Computed values

## CLuNZr (space group P4/mmm, No. 123)
r2SCAN results
heat of formation: -1.48 eV/atom

## AgCsF7Ti (space group Cmcm, No. 63)
r2SCAN+U results
heat of formation: -2.86 eV/atom

## iron(III) arsenate (space group Imma, No. 74)
r2SCAN+U results
heat of formation: -1.47 eV/atom
expt.: FeAsO4 (P21/c): formation enthalpy -899 kJ/mol (298.15 K, calorimetry)

## Ga4Sr3Zn2 (space group P-3m1, No. 164)
r2SCAN results
heat of formation: -0.47 eV/atom